Calculated properties

AlRh5 (P4/mmm), (110) facet, 7.7 Å film
functional: HSE06
calculated band gap: 0.00 eV

In2PSb (Ima2), (010) facet, 11.0 Å film
functional: HISS+SOC
calculated band gap: 1.19 eV

tritin tetroxide (Sn3O4) (P21/c)
functional: LDA
calculated band gap: 1.88 eV
measured: Sn3O4 (P21/c): band gap = 2.46 eV (powder, nanostructure, UV-vis diffuse reflectance)

Sn2FeMn3F12 (C2)
functional: HSE06
calculated band gap: 3.35 eV

CrCoB (Fmmm)
functional: PBEsol+DMFT
calculated band gap: 0.00 eV

Zn3Hg2Te5 (R3m)
functional: HSE06
calculated band gap: 0.94 eV

GdScGe (I4/mmm), (100) surface, 4.2 Å film
functional: HSE06
calculated band gap: 0.00 eV

InAuHf (P-6m2), (11-20) facet, 9.3 Å film
functional: r2SCAN+rVV10
calculated band gap: 0.00 eV

rhombohedral antimony (R-3m)
functional: HSE06
calculated band gap: 0.00 eV
measured: Sb (amorphous): band gap = 0.1 eV

Ge2BiSb3Te8 (Pm), sheet, 1 layer
functional: optB88-vdW
calculated band gap: 0.45 eV

InSbSTe2 (Pm)
functional: HSEsol
calculated band gap: 0.56 eV

SrAgTeF (P4/nmm), (100) surface, 6.4 Å film
functional: HISS
calculated band gap: 1.37 eV

Pb3HgTe4 (Pm-3m)
functional: HSE06
calculated band gap: 0.00 eV

CdTe (Pnma)
functional: LDA
calculated band gap: 0.69 eV
measured: CdTe (phase not stated): band gap = 1.5 eV (bulk crystal)

Zr3TaSi4C8 (P1)
functional: optPBE-vdW
calculated band gap: 0.00 eV

Ti4AlGeN2 (P-6m2), (11-20) surface, 7.4 Å film
functional: HISS
calculated band gap: 0.00 eV